Simulation summary

According to DFT-r2SCAN, CsCl-type AlRu has a bulk modulus B of 221 GPa. Measurements on it find a bulk modulus of 208 GPa (polycrystal, experimental column of Table 8).
According to GFN1-xTB (tight binding), zincblende aluminum monophosphide has a bulk modulus B of 68 GPa. As measured, AlP (F-43m) has a bulk modulus of 95 GPa.
According to EAM (force field), FeCo2Ni (space group I-4m2) has a bulk modulus B of 161 GPa.
At the PET-OMat-S (machine-learned potential) level, Ta2Nb3CN4 (space group I4/mmm) shows a bulk modulus B of 292 GPa.